Formula	Symmetry	Case	Functional	Remark	Result	experiment
BaSe	P63/mmc	-	mTASK	-	theoretical band gap 4.44 eV	BaSe (Fm-3m): band gap = 3.7 eV
rhombohedral NaAg2AlCl6	R3	+0.8% equibiaxial strain in (10-10)	r²SCAN	-	lattice constant c 17.47 Å; density 3.549 g/cm³; mean distance to the nearest neighbour 2.429 Å; shortest distance from Ag to its first shell of neighbours 2.604 Å; longest distance from Ag to its first shell of neighbours 3.025 Å; strain normal to the (10-10) plane -0.797 %	-
CrFe5Ni	R3m	-	r²SCAN	doubtful	volume 11.9 Å³/atom	-
orthorhombic KLaHf2O6	Amm2	-	HSE	-	theoretical band gap 5.10 eV	-
monoclinic LaY3Si4	Pm	Amm2 ordering, 39% unlike pairs	GGA-PBEsol	-	volume 22.0 Å³/atom	-
alpha-IrSn4	-	-	r²SCAN	-	volume 23.3 Å³/atom	IrSn4 (I41/acd): volume = 22.66 Å³/atom (diffraction)
Ba2PtNiSb2	P-6m2	-	MACE-MPA-0 (machine-learned potential)	-	volume 29.4 Å³/atom	-
hexagonal dipotassium disulfide	P-62m	-	optB88-vdW	-	volume 30.3 Å³/atom	-
GdNiSi	I41md	-	HISS	-	volume 18.3 Å³/atom	-
orthorhombic lanthanum chromium oxide	Imma	-	GGA-PBEsol	-	theoretical band gap 1.27 eV	LaCrO3 (Pnma): band gap = 3.21 eV (powder)
Ti5W3C2N2	C2	-	GGA-PBEsol	-	energy of formation -0.78 eV/atom	-
monoclinic ZrSnPtTe6	Cm	-	MACE-MPA-0 (machine-learned potential)	-	volume 32.3 Å³/atom	-
orthorhombic ZrRu6Si5	Cmmm	-	HSE03	-	theoretical band gap 0.00 eV	-
tetragonal Lu3Ru2Pt	P4/mmm	-	OFR2	doubtful: it includes the strain energy of another functional's geometry	energy of formation -0.74 eV/atom	-
InBi2Te4	R3m	R3m order with 10% unlike pairs	r²SCAN+D3(BJ)	-	density 7.494 g/cm³; mean distance to the nearest neighbour 3.068 Å; lattice constant a 4.430 Å; lattice constant c 81.62 Å	-
orthorhombic PbMg2Se2Te	Immm	uniaxially strained by +0.75% along [001]	HSE	-	lattice constant a 4.053 Å; lattice constant b 6.110 Å; lattice constant c 12.51 Å; density 5.804 g/cm³; mean distance to the nearest neighbour 2.787 Å; shortest distance from Mg to its first shell of neighbours 2.662 Å	-
rhombohedral KTlI2	R-3m	under an applied pressure of 4 GPa	GLLB-SC	-	hole mass (harmonic mean over directions) 0.734 m_e	-
monoclinic NaLa2TlS4	P2/m	-	PBE0	-	theoretical smallest direct gap 3.445 eV	-
In6S7	P21/m	-0.75% biaxial strain in the (010) plane	r²SCAN	-	energy relative to the unstrained cell 0.782 meV/atom; mean in-plane stress, positive in tension -0.633 GPa	-
tetragonal CrRu4	I4/m	-	SevenNet-l3i5 (machine-learned potential)	-	energy of formation 0.07 eV/atom	-
monoclinic Fe5Co3NiPd	Cm	uniaxially strained by +1.5% along [010]	EAM (force field)	-	volume 11.8 Å³/atom	-
orthorhombic TiMnFe2Ir2Al2	Fmm2	-	PET-OMat-S (machine-learned potential)	-	bulk modulus 198 GPa	-
orthorhombic W2CoAg	Pmm2	-	GGA-PBEsol	-	volume 14.3 Å³/atom	-
tetragonal MnCoN2	I-42d	-	PET-OMat-S (machine-learned potential)	-	volume 9.6 Å³/atom	-
hexagonal MgPbSSe	P-6m2	-0.8% equibiaxial strain in (0001)	GGA-PBEsol	-	energy relative to the unstrained cell 1.041 meV/atom; mean in-plane stress, positive in tension -0.875 GPa	-
triclinic C18H4F4N4S4	P-1	-	r²SCAN+rVV10	-	volume 11.8 Å³/atom	volume = 12.15 Å³/atom (93 K, diffraction)
rhombohedral MgMnPd2	R-3m	-	HSE	-	density of states within about 0.4 eV of the Fermi level 0.335 states/eV per atom; largest spin moment on one atom 4.521 μB	-
orthorhombic Rb4Mg2SnSi	Amm2	-	mBEEF	-	mean electron mass 0.19 m_e	-
monoclinic NbVSe4	Pm	-	PBEsol+SOC	-	density of states within about 0.2 eV of the Fermi level 0.551 states/eV per atom; largest spin moment on one atom 1.042 μB; largest orbital moment on one atom, in size 0.012 μB	-
tetragonal Y4FeZn3	P4/mmm	-	GGA-PBEsol	-	net moment 0.12 μB/atom	-
trigonal Co2Al2Sn	P-3m1	-	GGA-PBEsol	-	density of states within about 0.2 eV of the Fermi level 0.687 states/eV per atom	-
monoclinic RuMo3	P21/m	-	CHGNet 0.3.0 (machine-learned potential)	doubtful: it relaxed to a cell whose proportions differ from the given one's by over 8%	volume 15.5 Å³/atom	-